Task: estimate the anisotropic Eliashberg theory in PBEsol result for RhGaGe (F-43m).
Answer: superconducting temperature by anisotropic Eliashberg theory 10.3 K

Task: estimate the r2SCAN+rVV10 result for Cs2SeBr2Cl4 (I4/mmm).
Answer: volume 31.0 Å³ per atom

Q: What does rev-vdW-DF2 give for TiAs (P63/mmc)?
A: The net magnetic moment is 0.00 μB per atom.

Task: estimate the r²SCAN result for HfBeB (Pmmm).
Answer: net magnetic moment 0.00 μB per atom

Q: What does r²SCAN give for KCO3 (P-1, No. 2)?
A: The highest vibration at Γ, without the longitudinal shift is 1753 cm⁻¹, the strongest Raman line between 700 and 1400 cm⁻¹ is 838 cm⁻¹, the scattering efficiency of the strongest Raman line between 700 and 1400 cm⁻¹ is 199.4 10⁻⁹ per cm and steradian, the scattering efficiency of all the Raman lines between 700 and 1400 cm⁻¹, longitudinal ones aside is 388.3 10⁻⁹ per cm and steradian and the share of the strongest Raman line between 700 and 1400 cm⁻¹ in the spectrum's area is 33 %.

Task: estimate the r2SCAN+rVV10 result for Mo2In9S4 (P-3m1, No. 164) (wavelength: 633, thickness: 10).
Answer: chroma C* 7, share of sunlight that a flat surface absorbs 18 %, transmittance of daylight through a film 10 nm thick 29 %, width of the hyperbolic range of photon energy 0.16 eV and contrast of the reflectance between polarisations at 633 nm 9 points

Q: What does r²SCAN give for Hg2O (P21/c, No. 14)?
A: The net magnetic moment is 0.00 μB per atom.

Q: What does GW (G₀W₀@r2SCAN) give for lakargiite (CaZrO3)?
A: The calculated band gap is 6.27 eV.

Q: What does r²SCAN give for Ba3In2O5Cl2 (I4/mmm, No. 139)?
A: The volume is 18.9 Å³ per atom.
Experiment gives it a volume of 18.64 Å³/atom (diffraction).

Task: estimate the r²SCAN result for LiZnAs (P4/nmm, No. 129).
Answer: electronic permittivity by r2SCAN 10.20

Q: What does r2SCAN+rVV10, from the optical spectrum give for LiTlSb2 (Pmmm, No. 47)?
A: The plasma energy of the free electrons is 6.00 eV.

Q: What does r2SCAN, at 0 K, by one route give for Na3YF6 (Pc, No. 7)?
A: The spontaneous polarisation is 16.8 μC/cm².